Simulation summary

According to PBE, CoNi3Si8 (Pm-3m) has a calculated band gap of 0.0 eV.
According to HSE06@PBE, ZnTe (at 4.5 GPa) has a calculated band gap of 2.6 eV. In experiments on ZnTe (F-43m) at ambient pressure, the band gap is 2.3 eV (bulk).
According to PBE, SrSi2 (I41/amd) (on the lattice of LaSi2) has a calculated band gap of 0.0 eV. In the lab, unstrained SrSi2 (SrSi2 type, P4332) shows a band gap of 0.04 eV (thermal gap from carrier density at 180-300 K, Hall carrier density).
According to PBE+D3(BJ)+SOC, NiAs-type SnCu (P63/mmc) (-2.4% biaxial strain in the (0001) plane) has a calculated band gap of 0.0 eV.
According to vdW-DF-cx, rock salt BaS (-1.6% biaxial strain in the (110) plane) has a calculated band gap of 2.2 eV. Experimentally, unstrained BaS (rock salt, Fm-3m) has a band gap of 3.8 eV.
According to r2SCAN, SnSi3 (#115) (-0.8% uniaxial strain along [100]) has a calculated band gap of 0.3 eV.
According to HSE06@PBE, MgZnO2 (#187) (-3% biaxial strain in the (0001) plane, other dimensions held) has a calculated band gap of 3.3 eV. In experiments on MgZnO2 (alloy, P63mc), the band gap is 4.5 eV (film).
At the GW (G0W0@PBE) level, LaScO3 (#187) (at 6 GPa) shows a calculated band gap of 2.9 eV. As measured, LaScO3 (Pnma) at ambient pressure has a band gap of 6.0 eV (onset of optical conductivity).
At the PW91 level, rock salt ScAs (+2% biaxial strain in the (001) plane) shows a calculated band gap of 0.0 eV. As measured, unstrained ScAs (Fm-3m) has a band gap of 0 eV (metallic, no gap).
At the PBEsol level, ZnAl2O4 spinel (#227) shows a calculated band gap of 4.0 eV.
According to r2SCAN, La2AsP (#123) has a calculated band gap of 0.0 eV.
According to rev-vdW-DF2, CdSnS2 (#115) has a calculated band gap of 0.7 eV.
According to HSE06@PBE, beta-cristobalite SiO2 (I-42d) (at 4 GPa) has a calculated band gap of 8.3 eV. As measured, SiO2 (phase not stated) at ambient pressure has a band gap of 9.0 eV (indirect).
At the HSEsol level, CuAgBr2 (#123) shows a calculated band gap of 1.6 eV.
According to RPBE, AlInP2 (#115) has a calculated band gap of 1.7 eV. Measurements on In0.5Al0.5P (zincblende random alloy, F-43m) find a smallest direct gap of 2.6 eV (film, low-temperature optical absorption).
At the HSE06 level, InP shows a calculated band gap of 1.5 eV. Experimentally, it has a band gap of 1.35 eV (sphalerite, at Γ).
At the PBEsol level, GaAs (+3% uniaxial strain along [001], other dimensions held) (remark: doubtful: the gap is so narrow that the bands may be crossed or inverted) shows a calculated band gap of 0.1 eV. In experiments on unstrained GaAs (F-43m), the band gap is 1.4 eV (300 K).
At the r2SCAN+rVV10 level, Al2PSb (P-4m2) (on the lattice of Al2PAs) shows a calculated band gap of 0.5 eV.
According to r2SCAN, Mg3BPb (Pm-3m) has a calculated band gap of 0.0 eV.
At the PBEsol level, wurtzite ZnS (+1% biaxial strain in the (0001) plane) shows a calculated band gap of 2.1 eV. Experiment gives unstrained ZnS (2H, P63mc) a band gap of 3.91 eV (2 K, gap at Gamma).
At the revPBE level, GeSi3 (#42) (+2% uniaxial strain along [100], other dimensions held) shows a calculated band gap of 0.2 eV.
At the HSE03 level, Al2AsSb (#115) (-2% biaxial strain in the (001) plane) shows a calculated band gap of 1.2 eV.
At the B3LYP level, ScCuS2 (#156) (-0.8% uniaxial strain along [0001]) shows a calculated band gap of 2.1 eV. In experiments on unstrained ScCuS2 (P3m1), the band gap is 2.05 eV (powder, diffuse reflection spectroscopy).
According to GW (G0W0@PBE), GaAlAs2 (#156) (+3.6% uniaxial strain along [0001]) has a calculated band gap of 1.3 eV.
At the GW (G0W0@PBE) level, MgO (Fm-3m) (+4.5% shear strain between [001] and [110]) shows a calculated band gap of 7.0 eV. In the lab, unstrained MgO (rocksalt, Fm-3m) shows a band gap of 7.77 eV (300 K).
According to HSE06, AlAs (+2.25% uniaxial strain along [111]) has a calculated band gap of 2.1 eV. In the lab, unstrained AlAs (zincblende, F-43m) shows a band gap of 2.15 eV (298 K).
At the WC level, TaNbCN (P3m1) shows a calculated band gap of 0.0 eV.
According to r2SCAN+rVV10, fluorite-type PbF2 has a calculated band gap of 4.9 eV. Experiment gives it a band gap of 5.0 eV (CaF2 type, approximate).
According to LDA, Sc4Se3N (#221) has a calculated band gap of 0.0 eV.
At the PBE+D4 level, CdTe (+0.8% uniaxial strain along [110]) shows a calculated band gap of 0.7 eV. In experiments on unstrained CdTe (F-43m), the band gap is 1.44 eV.
According to GW (G0W0@PBE), tetragonal PtS has a calculated band gap of 1.2 eV. In experiments on it, the optical gap is 0.8 eV (298 K).
At the PBEsol level, InGa2AlP4 (I-42m) shows a calculated band gap of 1.4 eV.